[PET-OMat-S (machine-learned potential)] tetragonal TiCrN (space group P4/nmm): Hill-averaged shear modulus GH = 147.0 GPa, Young's modulus (Voigt–Reuss–Hill average) = 365.4 GPa, elastic constant C11 = 418.0 GPa, elastic constant C12 = 139.8 GPa, elastic constant C13 = 134.2 GPa, elastic constant C33 = 483.7 GPa
[Hartree-Fock] trigonal RbK5P2 (space group P3m1), -1.5% (0001) biaxial strain (remark: without LO-TO splitting): highest phonon wavenumber at q = 0 (without LO–TO splitting) = 180 cm^-1
[r²SCAN] trigonal SrCrF6 (space group P312): ΔHf = -3.33 eV/atom
[HSE] orthorhombic SnCd2Te3 (space group Ama2): calculated band gap = 0.00 eV
[HSE] monoclinic ZnInCd3 (space group Cm): volume per atom = 23.7 A^3/atom
[AM05] Ge5Sb3 (space group Pm-3m): ΔHf = 0.16 eV/atom
[r²SCAN] rhombohedral Cd7S5Te2 (space group R3m): ΔHf = -0.71 eV/atom
[GGA-PBEsol] orthorhombic GeSn3O8 (space group Pmmm): min. optical phonon freq. at Γ (imag. as negative) = 84.55 cm^-1, lattice thermal conductivity at 300 K, averaged over x, y and z = 18.33 W/m-K, mean κ_lat of the monoisotopic crystal at T = 300 K = 18.85 W/m-K
[HSE] Ruddlesden-Popper Sr3Fe2O6, +1.5% [001]/[110] shear strain (remark: not the ground state; doubtful): calculated band gap = 1.26 eV
[PBEsol+DMFT] RhInO4 (space group P21/c): largest persistent d-electron local moment in the paramagnet = 0.535 μ_B, max. d-shell μ_inst = 1.557 μ_B, quasiparticle mass enhancement = 1.376
[SevenNet-0+D3(BJ) (machine-learned potential)] rhombohedral Ca2In4S7O (space group R3m): volume per atom = 23.0 A^3/atom
[GGA-PBEsol] monoclinic CdHg2TeSSe (space group P2_1): bulk modulus B = 50 GPa
[GGA-PBEsol] Cs2KInBr2Cl2 (space group P2/m): ΘD (elastic) = 135.7 K
[r²SCAN] cubic Ca7MgSi4 (space group P-43m): me* = 0.57 m0
[GGA-PBEsol] delta′-niobium nitride, [0001] axis strained by +1.6%, remaining dimensions unchanged: min. optical phonon freq. at Γ (imag. as negative) = 175.3 cm^-1, phonon contribution to the basal-plane electrical resistivity at 300 K = 18.26 μΩ cm, c-axis resistivity due to electron-phonon scattering at 300 K = 14.54 μΩ cm, λep = 0.183, electron mean free path (EMFP) at 300 K = 14.82 nm; vs expt.: unstrained NbN (Fm-3m): electron–phonon coupling constant = 0.906 (by McMillan's formula); unstrained NbN (fcc, Fm-3m): resistivity = 78 μΩ cm
[AM05] NiAs-type barium oxide (space group P6_3/mmc), -2% (10-10) biaxial strain (remark: without LO-TO splitting): highest phonon wavenumber at q = 0 (without LO–TO splitting) = 438 cm^-1; vs expt.: unstrained BaO (Fm-3m): highest zone-centre phonon = 146 cm⁻¹ (infrared TO mode)
[HSE12s] tetragonal Al4CN2O (space group I-42m): volume per atom = 10.6 A^3/atom
[HSE] cubic Ag2SnH6 (space group Fm-3m): calculated band gap = 0.00 eV
[GGA-PBEsol] tetragonal Pt3Cu (space group I4/mmm): ρλ along the c-axis = 9.517 10⁻¹⁶ Ω m², energy relative to the Cmmm phase = 40.28 meV per atom
[r²SCAN] orthorhombic Ca5TeSe4 (space group Immm), under 1 GPa pressure: min. optical phonon freq. at Γ (imag. as negative) = 69.67 cm^-1, average ε∞ = 5.314, long-wavelength index of refraction (isotropic average) = 2.305
[GGA-PBEsol] orthorhombic ZrNiSi2 (space group Pmma), lattice parameters set to ZrTiSi2 values: average DOS within approximately ±0.4 eV of the Fermi level = 0.445 states/eV per atom
[DFT-LDA] InAlPSb (space group P2221): calculated band gap = 0.32 eV
[HSE] trigonal RbMgTeI (space group P3m1): calculated direct gap Eg,dir = 3.275 eV, hole effective mass mh* harmonically averaged over directions = 0.504 m0
[GGA-PBEsol] triclinic Sn5PbC4Ge2 (space group P1): bulk modulus B = 89 GPa